DFT results

Mn3Co2Ni (P4/mmm) by PET-OMat-S (machine-learned potential) => cell volume per atom 11.9 A^3/atom
KLaSn2O6 (P4/mmm), +3% axial strain in the [001] direction by PBEsol => cell volume per atom 13.6 A^3/atom
GeZr3O8 (C222) by PBE => cell volume per atom 13.6 A^3/atom [experimental value: GeZr3O8 (I-42m): volume 10.91 Å³/atom (diffraction)]
HfTi2VO8 (P2), +1% uniaxial strain along [010] by LDA => cell volume per atom 11.5 A^3/atom
magnesium silicon nitride (MgSiN2) (R3m) by AM05 => cell volume per atom 11.0 A^3/atom
MnCr2O4 (I41md), +1.5% biaxial strain in the (100) plane by rigid-ion Morse (force field) => cell volume per atom 11.2 A^3/atom [experimental value: unstrained MnCr2O4 (Fd-3m): volume 10.72 Å³/atom (diffraction)]
hexagonal boron nitride, -1% axial strain in the [1-100] direction by vdW-DF-C09 => cell volume per atom 8.5 A^3/atom [experimental value: unstrained BN (P63/mmc): volume 9.04 Å³/atom (diffraction)]
Cu2InGaO4 (P-3m1), biaxially strained by +2.4% in the (0001) plane by PBE+D4 => cell volume per atom 12.9 A^3/atom
Sr2PtO2S2 (Imm2) by vdW-DF-C09 => cell volume per atom 18.6 A^3/atom
Pb2TiSnO6 (P4/mmm), ordered P4/mmm structure with 33% unlike-atom pairs by PET-MAD-S 1.6 (machine-learned potential) => cell volume per atom 12.9 A^3/atom
Sr3ZrTi2O9 (P4/mmm) by r²SCAN => cell volume per atom 12.8 A^3/atom
Ag6TiV2F18 (P1) by PBE+U => cell volume per atom 16.4 A^3/atom
NbCr2RuCN (Pm), biaxially strained by -1% in the (001) plane by PBE => cell volume per atom 11.0 A^3/atom
layered hexagonal aluminium nitride, relaxed from P63/mmc by PET-OMAD-S+D3(BJ) (machine-learned potential) => cell volume per atom 9.6 A^3/atom [experimental value: AlN (P63mc): volume 10.43 Å³/atom (diffraction)]
Hf2CN (C2/m) by LDA => cell volume per atom 11.6 A^3/atom
Cd2Mn2SeTe3 (Cm) by SevenNet-0+D3(BJ) (machine-learned potential) => cell volume per atom 30.9 A^3/atom
Ge4TeSe3 (R3m), at 4 GPa by PET-OMAD-S (machine-learned potential) => cell volume per atom 21.7 A^3/atom
ZrZn (Pm-3m) by optB86b-vdW => cell volume per atom 18.2 A^3/atom [experimental value: volume 18.56 Å³/atom (diffraction)]
TaMoN2 (Imm2) by PBEsol => cell volume per atom 10.3 A^3/atom
Ca3In2Sb4 (Pnnm) by PBEsol => cell volume per atom 29.9 A^3/atom
RhCu3 (Cmme), at 6 GPa by BLYP => cell volume per atom 12.9 A^3/atom
Ti2HgN2 (P4mm), at 10 GPa by PET-OMAD-S (machine-learned potential) => cell volume per atom 14.5 A^3/atom
ordered CdS0.5Se0.5 (P4/mmm), at 2 GPa by PET-MAD-S 1.6 (machine-learned potential) => cell volume per atom 21.0 A^3/atom
Ba2ZrPbO6 (P4/mmm), biaxially strained by -1.2% in the (001) plane by PBEsol => cell volume per atom 14.8 A^3/atom